{"formula": "CsS2Sc", "sg": "P-3m1", "xc": "SCAN", "V/N [Å³/atom]": 26}
{"formula": "GeSiW", "sg": "P4/mmm", "xc": "PET-OMat-S (machine-learned potential)", "V/N [Å³/atom]": 15}
{"formula": "AsBaPRu2", "sg": "I4mm", "xc": "PBEsol", "V/N [Å³/atom]": 20}
{"formula": "Pb4S2Se3Sn", "sg": "Imm2", "xc": "r2SCAN", "V/N [Å³/atom]": 28}
{"formula": "As4In2MgSn", "sg": "I-42m", "xc": "r2SCAN", "V/N [Å³/atom]": 28}
{"formula": "CdPbSTe", "sg": "Pmm2", "xc": "TPSS", "V/N [Å³/atom]": 31}
{"formula": "HfPd", "sg": "P21/m", "xc": "SOGGA", "V/N [Å³/atom]": 18}
{"formula": "Ga3InSe4Te2", "sg": "Cm", "xc": "PET-MAD-S 1.6+D3(BJ) (machine-learned potential)", "V/N [Å³/atom]": 28}
{"formula": "BaPt3", "sg": "R-3m", "xc": "PBEsol", "V/N [Å³/atom]": 24}
{"formula": "Pb2ZnO2I2", "sg": "C2/m", "xc": "BEEF-vdW", "V/N [Å³/atom]": 27}
{"formula": "NbV3W4Zr4", "sg": "P2/m", "xc": "PBEsol", "V/N [Å³/atom]": 17}
{"formula": "boron arsenide", "sg": "P63/mmc", "experiment": "BAs (F-43m): volume = 13.63 Å³/atom (diffraction)", "xc": "LDA", "V/N [Å³/atom]": 12}